Computed values

With GGA-PBE, we obtain for ordered Sn0.2Si0.8C (R3m) a calculated largest gap near E_F of 0.885 eV and a calculated gap between the highest occupied and lowest unoccupied levels of 0.885 eV.

With HSE06@PBE, we obtain for neutral S_Sn (next to 2 S and 4 Se) in a sheet of SSeSn (36 atoms per supercell) a calculated largest gap near E_F of 1.556 eV and a calculated gap between the highest occupied and lowest unoccupied levels of 1.556 eV.

Calculations on I substituting for Se in antifluorite Li2Se (Fm-3m) (1 in 16) with HSE06 hybrid DFT yield a calculated largest gap near E_F of 3.556 eV and a calculated gap between the highest occupied and lowest unoccupied levels of 0.000 eV.

With DFT-LDA, we obtain for Ge_Al (next to 1 As and 3 P) in ordered AlP0.5As0.5 (R3m) (biaxially strained by -1.2% in the (0001) plane ({111} in cubic notation), substituted fraction 1/14) a calculated largest gap near E_F of 1.071 eV and a calculated gap between the highest occupied and lowest unoccupied levels of 0.000 eV.

Calculations on F substituting for O in Ca4P2O (Fmmm) (under +1.5% of biaxial strain in the (110) plane (on the ordered crystal's own axes), 1 in 5) with RPBE yield a calculated largest gap near E_F of 1.406 eV and a calculated gap between the highest occupied and lowest unoccupied levels of 0.000 eV.

With GGA-PBEsol, we obtain for S_Cl (site 3 of 3) in Cl6Cs5Rb (P-3m1) (1 out of 18) a calculated largest gap near E_F of 3.676 eV and a calculated gap between the highest occupied and lowest unoccupied levels of 0.000 eV.

With GGA-PBE, we obtain for Cd3SeTe2 (P3m1) a calculated largest gap near E_F of 0.355 eV and a calculated gap between the highest occupied and lowest unoccupied levels of 0.355 eV.

Calculations on Ga_In in AgCl6Cs2In double perovskite (Fm-3m) (1 out of 4) with HSE06@PBE yield a calculated largest gap near E_F of 2.267 eV and a calculated gap between the highest occupied and lowest unoccupied levels of 2.267 eV.

Calculations on I substituting for S (next to 1 Pt and 2 Zr) in a sheet of ZrPtS2Se2 (8.33% I) with HSEsol yield a calculated largest gap near E_F of 0.826 eV, a calculated gap between the highest occupied and lowest unoccupied levels of 0.826 eV, a net spin magnetisation per cell of 1 Bohr magnetons and a maximum spin magnetic moment on a single atom of 0.267 Bohr magnetons.

Calculations on AlGa2In3P6 (P3m1) with revPBE+D3(BJ) yield a calculated largest gap near E_F of 0.756 eV and a calculated gap between the highest occupied and lowest unoccupied levels of 0.756 eV.

Calculations on enargite-type Cu3PS4 with GGA-PBE yield a calculated largest gap near E_F of 1.118 eV and a calculated gap between the highest occupied and lowest unoccupied levels of 1.118 eV.

With r2SCAN meta-GGA, we obtain for Te_Sb (site 1 of 4) in Al3AsSb2 (P3m1) (1 out of 12) a calculated largest gap near E_F of 0.717 eV and a calculated gap between the highest occupied and lowest unoccupied levels of 0.000 eV.

With r2SCAN meta-GGA, we obtain for CdSe5TeZn5 (Cm) a calculated largest gap near E_F of 1.423 eV and a calculated gap between the highest occupied and lowest unoccupied levels of 1.423 eV.

Calculations on a neutral O interstitial in MgCdSn2O6 (R3) (40-atom cell) with GGA-PBE yield a calculated largest gap near E_F of 1.331 eV and a calculated gap between the highest occupied and lowest unoccupied levels of 1.331 eV.

Calculations on neutral P_As in CuPt-ordered GaP0.5As0.5 (R3m) (28 atoms per supercell) with PBE0@PBE yield a calculated largest gap near E_F of 2.197 eV and a calculated gap between the highest occupied and lowest unoccupied levels of 2.197 eV. Experiment gives undoped GaP0.5As0.5 (alloy, F-43m) a band gap of 2.0 eV (300 K).

With GGA-PBE, we obtain for stannite-type Cu2Se4SnZn a calculated largest gap near E_F of 0.244 eV and a calculated gap between the highest occupied and lowest unoccupied levels of 0.000 eV. As measured, Cu2Se4SnZn (I-4) has a band gap of 1.04 eV.

Calculations on neutral V_O (next to 5 Mg and 1 Zn) in Mg2O3Zn (P21/m) (24 atoms per supercell) with PBE+D3(BJ) yield a calculated largest gap near E_F of 2.026 eV and a calculated gap between the highest occupied and lowest unoccupied levels of 2.026 eV.

Calculations on a sheet of BiSb3S3Te3 with GGA-PBEsol yield a calculated largest gap near E_F of 0.649 eV and a calculated gap between the highest occupied and lowest unoccupied levels of 0.649 eV.

Calculations on CuGaO8W2 (P2) with HSE06 hybrid DFT yield a calculated largest gap near E_F of 1.471 eV and a calculated gap between the highest occupied and lowest unoccupied levels of 1.471 eV.

Calculations on a neutral Br vacancy in rock-salt RbBr (Fm-3m) (32-atom cell) with r2SCAN meta-GGA yield a calculated largest gap near E_F of 3.976 eV and a calculated gap between the highest occupied and lowest unoccupied levels of 0.410 eV. Measurements on undoped RbBr (rocksalt, Fm-3m) find a band gap of 7.4 eV.

Calculations on neutral Al_P (next to 3 Al and 1 In) in ordered In0.2Al0.8P0.6As0.4 (R3m) (40 atoms per supercell) with r2SCAN meta-GGA (remark: doubtful) yield a calculated largest gap near E_F of 0.573 eV.

Calculations on neutral V_Rb (8-fold site) in NbO8Rb3 (I-42m) (24 atoms per supercell) with GGA-PBEsol yield a calculated largest gap near E_F of 2.590 eV and a calculated gap between the highest occupied and lowest unoccupied levels of 0.000 eV.

Calculations on m-HfO2 with LAK yield a calculated largest gap near E_F of 4.748 eV and a calculated gap between the highest occupied and lowest unoccupied levels of 4.748 eV. When HfO2 (P21/c) is measured, the band gap is 5.7 eV (monoclinic).

Calculations on Mo_W in O6TeW (R-3) ((0001) biaxial strain ε_∥ = +1% (ordered-cell indexing), 1 of 4 sublattice sites) with PW91 yield a calculated largest gap near E_F of 1.415 eV and a calculated gap between the highest occupied and lowest unoccupied levels of 1.415 eV.